DFT results

- cubic perovskite yttrium monoaluminate (space group Pm-3m): optB88-vdW lowest ω_opt(Γ) (< 0 if imaginary) -59.84 cm^-1
- Cs3MgNi2F9 (space group P63/mmc): r2SCAN meta-GGA maximum spin magnetic moment on a single atom 1.760 μ_B
- Cr2VAs2I2 (space group C2/m): DFT (PBE) density of states within about 0.2 eV of the Fermi energy 0.237 states/eV per atom, spin polarization ratio near the Fermi energy 88.99 %, maximum spin magnetic moment on a single atom 3.694 μ_B
- zirconium silicon sulfide (ZrSiS) (space group P4/nmm), (110) in-plane biaxial strain of +1.6%: DFT (PBEsol) ΔE vs. the undeformed cell 7.969 meV/atom, average of the two in-plane principal stresses (tension taken as positive) 4.889 GPa
- Ti2SiGeO8 (space group Imm2): DFT-LDA average volume per atom 9.3 Å³ per atom
- silicon(IV) oxide (SiO2) (space group C2221), (001) in-plane biaxial strain of -2%: DFT (PBE) theoretical electronic band gap 5.61 eV [expt.: unstrained SiO2 (amorphous, fused silica): band gap = 9.0 eV (298 K)]
- TaWMoP3 (space group P-6): DFT-LDA average volume per atom 14.4 Å³ per atom
- Ba4PbTi5O15 (space group P4/mmm), -0.5% uniaxial strain along [110]: r2SCAN meta-GGA theoretical electronic band gap 2.21 eV
- CoCuAl2 (space group P4mm): r2SCAN meta-GGA density of states within about 0.2 eV of the Fermi energy 0.387 states/eV per atom, Fermi velocity averaged over the Fermi surface 4.805 10⁵ m/s, spin polarization ratio near the Fermi energy -16.01 %, maximum spin magnetic moment on a single atom 1.030 μ_B
- Ge2ZrHfO6 (space group P4/mmm): SevenNet-0 (machine-learned potential) average volume per atom 14.0 Å³ per atom
- SiGe (space group P-6m2), (0001) in-plane biaxial strain of -0.8%: r2SCAN meta-GGA (remark: without LO-TO splitting) ω_max(Γ) 473 cm^-1 [expt.: Si0.5Ge0.5 (diamond-type random alloy, Fd-3m): highest zone-centre phonon = 490 cm⁻¹ (film, 300 K, Raman scattering)]
- Cd2SeTe (space group P3m1): DFT (PBE) arithmetic mean of the Voigt and Reuss shear moduli 13.52 GPa, Hill Young's modulus EH 36.34 GPa, energy relative to the R3m phase 2.52 meV/atom